DFT results

## α-hafnium nitride bromide
r2SCAN+D4 results
E_form: -1.9 eV atom⁻¹

## CoNi (space group R-3m, No. 166)
DFT-r2SCAN results
calculated bandgap energy: 0.0 eV

## KSF (K2SiF6) (space group P-3m1, No. 164)
DFT-PBEsol results
remark: without LO-TO splitting
highest-frequency Γ mode without LO–TO splitting: 703 1/cm
expt.: K2SiF6 (cubic, Fm-3m): highest zone-centre phonon 722 cm⁻¹ (powder, infrared and INS)

## YCuZnP2 (space group P3m1, No. 156)
DFT-HSE06 results
calculated bandgap energy: 0.5 eV

## dipotassium hexafluorostannate (K2SnF6) (space group P-3m1, No. 164)
DFT-r2SCAN results
ρ_calc: 3.76 g/cm³
energy above the convex hull of competing phases: -68 meV atom⁻¹
atomisation energy per atom: 4.13 eV atom⁻¹

## LiNiH3 (space group Pm-3m)
DFT-r2SCAN results
volume per atom: 7 Å³ per atom

## Nb3In (space group Pm-3n)
DFT-r2SCAN results
ρ_calc: 8.75 g/cm³
energy above the convex hull of competing phases: 33 meV atom⁻¹
atomisation energy per atom: 5.48 eV atom⁻¹
total DOS at the Fermi energy: 1.62 per eV per atom

## stannite-type copper magnesium tin sulfide
strained cells' levels (r2SCAN, without spin-orbit coupling) results
hole deformation potential: 0.8 eV